Computed values

- rhombohedral Pb2SSe in R-3m, rhombohedral, phosphorus dopant on a sulfur site, 14.3% P doping: mBJ calculated widest gap near the Fermi level 0.713 eV, calculated gap between filled and empty levels 0.000 eV [experimental value: undoped PbS0.5Se0.5 (alloy, Fm-3m): band gap 0.33 eV (300 K)]
- fluorite CaF2, neutral native calcium interstitial, 24-atom supercell: HSE06@PBE calculated widest gap near the Fermi level 8.651 eV, calculated gap between filled and empty levels 1.320 eV [experimental value: undoped CaF2 (fluorite, Fm-3m): band gap 12.0 eV]
- trigonal LiBaP in P31m, trigonal, germanium dopant on a phosphorus site (next to 3 Ba and 6 Li), site fraction 1/9: PBE0 (remark: doubtful: the moment doesn't fit the electron count, so bands are partly filled on this k-mesh) calculated widest gap near the Fermi level 1.474 eV, calculated gap between filled and empty levels 0.000 eV, net spin moment of the cell 0.750 μB, largest spin moment on one atom 0.226 μB
- monoclinic GeSi9 in Cm, monoclinic, neutral antisite germanium on the silicon sublattice (site 7 of 9), 30-atom supercell: HSE06@PBE calculated widest gap near the Fermi level 1.263 eV, calculated gap between filled and empty levels 1.263 eV
- Ga4Se3S, sheet: HSE06 hybrid DFT calculated widest gap near the Fermi level 3.066 eV, calculated gap between filled and empty levels 3.066 eV
- rutile TiO2 in P42/mnm, under +1.2% of biaxial strain in the (001) plane: DFT-LDA calculated widest gap near the Fermi level 1.837 eV, calculated gap between filled and empty levels 1.837 eV [experimental value: unstrained TiO2 (rutile, P42/mnm): band gap 3.1 eV (bulk)]
- W2SSe3 in P3m1: HSE06@PBE calculated widest gap near the Fermi level 1.278 eV, calculated gap between filled and empty levels 1.278 eV
- CeO2 in I4/mmm, under +1.6% of biaxial strain in the (001) plane: HSE06 hybrid DFT calculated widest gap near the Fermi level 3.274 eV, calculated gap between filled and empty levels 3.274 eV [experimental value: unstrained CeO2 (Fm-3m): band gap 3.19 eV]
- orthorhombic MgSn3O4 in Pmm2, orthorhombic: HSE06@PBE calculated widest gap near the Fermi level 0.855 eV, calculated gap between filled and empty levels 0.855 eV
- trigonal HfZrS2Se2 in P3m1, trigonal, arsenic dopant on a sulfur site (next to 3 Zr), site fraction 1/8: HSE06 hybrid DFT calculated widest gap near the Fermi level 0.620 eV, calculated gap between filled and empty levels 0.000 eV
- rhombohedral AlGaN2 in R-3m, rhombohedral, germanium dopant on a gallium site, 25% Ge doping: r2SCAN meta-GGA calculated widest gap near the Fermi level 0.962 eV, calculated gap between filled and empty levels 0.000 eV
- tetragonal Mg4GeSiO8 in I-4, tetragonal, neutral vacancy on the magnesium sublattice, 28-atom supercell: r2SCAN meta-GGA calculated widest gap near the Fermi level 4.241 eV, calculated gap between filled and empty levels 0.000 eV
- rhombohedral KCrS2 in R-3m, rhombohedral, strontium dopant on a potassium site, 25% Sr doping: HSE06 hybrid DFT calculated widest gap near the Fermi level 1.595 eV, calculated gap between filled and empty levels 0.056 eV, net spin moment of the cell 13 μB, largest spin moment on one atom 3.766 μB
- trigonal Ge5Si3 in P3m1, trigonal, neutral antisite germanium on the silicon sublattice (site 2 of 3), 32-atom supercell: HSE06 hybrid DFT calculated widest gap near the Fermi level 0.880 eV, calculated gap between filled and empty levels 0.880 eV
- Mo2SSe3 in P3m1, under -1% of biaxial strain in the (0001) plane: HSE06@PBE calculated widest gap near the Fermi level 1.179 eV, calculated gap between filled and empty levels 1.179 eV
- trigonal S in P3121, trigonal: PBE0@PBE calculated widest gap near the Fermi level 4.338 eV, calculated gap between filled and empty levels 4.338 eV [experimental value: S (orthorhombic, Fddd): band gap 2.6 eV]
- CdSbS2Br in C2/m, Se substituting for Br, 16.7% Se: AM05 (remark: doubtful: the moment doesn't fit the electron count, so bands are partly filled on this k-mesh) calculated widest gap near the Fermi level 1.577 eV, calculated gap between filled and empty levels 0.000 eV
- Al3As2Sb in Imm2, neutral As-on-Al antisite (next to 2 As and 2 Sb), 30-atom cell: HSE06@PBE (remark: doubtful) calculated widest gap near the Fermi level 0.638 eV
- trigonal InGa3Se4 in P3m1, trigonal: PBE+D3(BJ) calculated widest gap near the Fermi level 0.548 eV, calculated gap between filled and empty levels 0.548 eV
- monoclinic MgZn5S3Te3 in Pm, monoclinic: PBE+D3(BJ) calculated widest gap near the Fermi level 1.018 eV, calculated gap between filled and empty levels 1.018 eV
- monoclinic In2AlGaN4 in Pm, monoclinic: HSE06@PBE calculated widest gap near the Fermi level 1.665 eV, calculated gap between filled and empty levels 1.665 eV
- monoclinic GeSi3O8 in C2, monoclinic, neutral vacancy on the silicon sublattice (site 2 of 2), 24-atom supercell: DFT (PBEsol) calculated widest gap near the Fermi level 2.746 eV, calculated gap between filled and empty levels 1.091 eV
- tetragonal Ta4N4SeS3 in I4mm, tetragonal, neutral vacancy on the sulfur sublattice (next to 4 N, 4 S and 5 Ta), 24-atom supercell: DFT (PBEsol) calculated widest gap near the Fermi level 0.457 eV, calculated gap between filled and empty levels 0.000 eV
- PbI2, thallium dopant on a lead site in a sheet, site fraction 1/12: DFT-LDA calculated widest gap near the Fermi level 1.889 eV, calculated gap between filled and empty levels 0.094 eV
- orthorhombic SiGe in Imm2, orthorhombic, ε_biaxial = +1.2%, strain plane (110): DFT-LDA calculated widest gap near the Fermi level 0.496 eV, calculated gap between filled and empty levels 0.496 eV [experimental value: Si0.5Ge0.5 (alloy, amorphous): optical gap 1.45 eV (film, hydrogenated a-Si,Ge:H, about 50 at.% Ge, glow discharge, Tauc plot)]
- beta-Si3N4: DFT (PBEsol) calculated widest gap near the Fermi level 4.174 eV, calculated gap between filled and empty levels 4.174 eV [experimental value: Si3N4 (amorphous): band gap 5.0 eV (298 K)]
- trigonal InGaAlN3 in P3m1, trigonal, zinc dopant on a gallium site, site fraction 1/4: DFT (PBEsol) calculated widest gap near the Fermi level 0.990 eV, calculated gap between filled and empty levels 0.000 eV
- Ruddlesden–Popper Sr3Ti2O7: B3LYP calculated widest gap near the Fermi level 3.667 eV, calculated gap between filled and empty levels 3.667 eV [experimental value: band gap 3.2 eV (layered perovskite)]
- CaC2-type SrC2, neutral vacancy on the carbon sublattice, 48-atom supercell: HSEsol (remark: doubtful) calculated widest gap near the Fermi level 1.736 eV
- rhombohedral InGaS3 in R32, rhombohedral: r²SCAN0 (remark: doubtful: the k-points may have missed a band edge, or a crossing of bands) calculated widest gap near the Fermi level 2.645 eV, calculated gap between filled and empty levels 2.645 eV [experimental value: InGaS3 (P61): band gap 2.73 eV (imaging spectroscopic ellipsometry)]
- rhombohedral MgZn5O6 in R3, rhombohedral, aluminum dopant on a zinc site (site 1 of 3), site fraction 1/20: PBE+D3(BJ) calculated widest gap near the Fermi level 1.404 eV, calculated gap between filled and empty levels 0.000 eV
- In2SeS in Pmn21, neutral S-on-Se antisite, 32-atom cell: HSE06@PBE (remark: doubtful) calculated widest gap near the Fermi level 1.458 eV, calculated gap between filled and empty levels 1.458 eV